DFT results

Within r²SCAN, Na3Fe4O8 [C2/m, #12] is found to have a cell volume per atom of 11.1 Å³/atom. W3Si4N9 [P3m1, #156] was studied in GGA-PBE, where its cell volume per atom equals 11.5 Å³/atom. Cs2CuMnCl6 [C2/m] was studied in r²SCAN, where its cell volume per atom equals 28.1 Å³/atom. ZrWIr4 [P4/mmm, #123] was studied in r²SCAN, where its cell volume per atom equals 15.3 Å³/atom. YbCuSb [P63/mmc, #194] (ISPIN = 1) was studied in r²SCAN, where its cell volume per atom equals 22.3 Å³/atom. Within r²SCAN, Lu2O2(SO3) [P-1, #2] is found to have a cell volume per atom of 12.2 Å³/atom. MoIr3 [P63/mmc] was studied in r²SCAN, where its cell volume per atom equals 14.4 Å³/atom. Measurements on it find a volume of 14.29 Å³/atom (diffraction). Within HSE06, AgTeO3 [P21/m] is found to have a cell volume per atom of 14.0 Å³/atom. K3NaPd2As4 [Pmmn, #59] was studied in r2SCAN+rVV10, where its cell volume per atom equals 25.7 Å³/atom. Within r2SCAN+rVV10, Tl2BaTe2 [R-3m, #166] is found to have a cell volume per atom of 38.2 Å³/atom. ScRu5Si4 [C2/m, #12] was studied in r²SCAN, where its cell volume per atom equals 12.9 Å³/atom. Within r2SCAN+rVV10, Cs5SeI3 [P63/mcm, #193] is found to have a cell volume per atom of 52.7 Å³/atom.